Be3ZnO4 [Amm2], +2.25% uniaxial deformation along [010], cell otherwise fixed by GW (G0W0 from PBE) -> calculated band gap 5.8 eV
GeSi2O6 [C222], at the lattice parameters of SnSi2O6 by LDA -> calculated band gap 4.2 eV
A7 antimony, -2% strain applied along the [11-20] axis by PBEsol -> calculated band gap 0.0 eV [observed: unstrained Sb (amorphous): band gap 0.1 eV]
GaAl3N4 [P-43m], +1% biaxial strain in the (001) plane by WC -> calculated band gap 3.2 eV [observed: Al0.75Ga0.25N (alloy, wurtzite, P63mc): band gap 5.25 eV (film, 300 K, deep-UV photoluminescence)]
ordered Ge0.25Si0.75O2 [Immm], under biaxial strain of +2.25% in the (001) plane, other dimensions fixed by HSE06@PBE -> calculated band gap 5.3 eV
O3-NaRhO2, +0.75% (0001) biaxial strain by HSE06 -> calculated band gap 3.2 eV [observed: unstrained NaRhO2 (R-3m): band gap 1.8 eV (298 K, UV-vis diffuse reflectance)]
ordered Cd0.5Zn0.5O [P3m1], at a pressure of 10 GPa by HSE06 -> calculated band gap 1.5 eV
Pb2ZnO3 [P4mm] by HSE06@PBE -> calculated band gap 2.5 eV